Sn6Ni3Co3Mg (space group Cmm2, No. 35), -0.8% equibiaxial strain in (001)
functional: GGA-PBEsol
D(E) averaged from about 0.4 eV below to about 0.4 eV above EF: 0.591 states/eV per atom
near-EF spin polarization: -5.79 %
largest single-site spin moment (m_max): 0.452 Bohr magnetons
energy relative to the unstrained structure: 1.747 meV per atom
mean in-plane stress σ∥ (positive = tensile): -2.127 GPa

C2Si (space group P3m1, No. 156)
functional: GFN1-xTB (tight binding)
elastic tensor component C44: 155.3 GPa
Poisson's ratio (Hill): 0.246
Vickers hardness (empirical model): 23.51 GPa
polycrystalline longitudinal sound velocity: 12.22 km s⁻¹
isotropic aggregate VS: 7.094 km s⁻¹
θD from the mean sound velocity: 1114 K

CoB (space group Pnma, No. 62), at 10 gigapascals
functional: PET-OMat-S (machine-learned potential)
atomic volume: 7.5 Å^3/atom
observed: CoB (Pnma) at ambient pressure: volume = 7.86 Å³/atom (diffraction)

1T-SnSSe
functional: optB88-vdW
remark: without LO-TO splitting
highest phonon wavenumber at q = 0 (without LO–TO splitting): 287 cm^-1

SrCu2O2 (space group I41/amd), +1.6% biaxial strain in the (001) plane, other dimensions held
functional: GGA-PBE
average distance from each atom to its closest neighbor: 1.986 angstrom
min. Cu–1NN distance: 1.862 angstrom
maximum distance from Cu to its first-shell neighbors: 1.862 angstrom

chalcopyrite MgSiP2 (space group I-42d, No. 122)
functional: GGA-PBE
lattice parameter a: 5.746 angstrom
cell length c: 10.25 angstrom
ρ: 2.244 g/cm^3
average distance from each atom to its closest neighbor: 2.338 angstrom
min. Si–1NN distance: 2.265 angstrom
maximum distance from Si to its first-shell neighbors: 2.265 angstrom
observed: a = 5.721 Å (chalcopyrite, 298 K), density = 2.3 g/cm³ (chalcopyrite, 298 K, X-ray)

NiSe (space group Fm-3m, No. 225)
functional: GGA-PBEsol
ρ: 7.756 g/cm^3
average distance from each atom to its closest neighbor: 2.452 angstrom
lattice parameter a: 4.903 angstrom
mean bond length between the Se site and its 6 nearest neighbours: 2.452 angstrom
observed: NiSe (phase not stated): density = 7.2 g/cm³ (300 K)

Cu3Au-type Pt3Ti
functional: GGA-PBE
average Fermi velocity: 2.801 10⁵ m/s